| Crystal | Space group | Functional | Remark | Result | experiment |
|---|---|---|---|---|---|
| Ti3AlC2 | P63/mmc | PBE0 | - | volume 12 Å³/atom | - |
| spinel ZnCr2Se4 | - | B3LYP | - | lattice constant a 10.706 Å | a = 10.497 Å (spinel) |
| scheelite-type BaWO4 | - | HSE06 | - | calculated band gap 6.4 eV | - |
| orthorhombic LiCuVO4 | - | PBE | - | electronic permittivity 6.58 | - |
| InF3 | R-3c | revPBE+D3 | - | volume 15 Å³/atom | volume = 15.19 Å³/atom (diffraction) |
| KV4O10 | Cmcm | r²SCAN+U, harmonic | the same as without the splitting, since it is a metal in r²SCAN+U | highest phonon at Γ with LO-TO splitting 1079 cm⁻¹ | - |
| defect chalcopyrite HgIn2Se4 | - | HSE06+D3 | - | lattice constant a 5.801 Å; lattice constant c 11.429 Å | a = 5.764, c = 11.8 Å |
| FeB-type HfSi | - | vdW-DF2 | - | lattice constant a 7.033 Å; lattice constant b 3.846 Å; lattice constant c 5.323 Å | a = 6.889, b = 3.772, c = 5.223 Å (diffraction, on the paper's own axes) |